First-principles data

Compound  Method  Average volume per atom [Å3/atom]  experiment
vacancy-ordered double perovskite Cs2SnBr6  PBEsol  35.0  -
alpha-WB  r²SCAN+D4  10.3  volume = 10.27 Å³/atom (diffraction)